| Formula | Symmetry | System | experiment | Functional | Atomic volume [Å³/atom] |
|---|---|---|---|---|---|
| Zr4NiPd3Sn4 | Fmm2, No. 42 | - | - | r2SCAN+rVV10 | 21.0 |
| C10H15N3O8 | P1, No. 1 | at a pressure of 4 GPa | C10H15N3O8 (P1) at ambient pressure: volume 8.78 Å³/atom (291 K, diffraction) | SevenNet-l3i5+D3(BJ) (machine-learned potential) | 7.4 |